Calculated properties

formula, symmetry, system, functional, remark, top zone-centre optical mode [cm⁻¹], experiment
Cu2 Ge1 S3 Te1 Zn1, Cm, -, HISS+SOC, without LO-TO splitting, 388, -
wurtzite zinc oxide, -, +4.5% shear strain between [1-100] and [11-20], GGA-PBEsol, without LO-TO splitting, 530, "ZnO (P63mc): highest zone-centre phonon 552 cm⁻¹ (the silent B1 mode, at 10 K, by inelastic neutron scattering, on a single crystal)"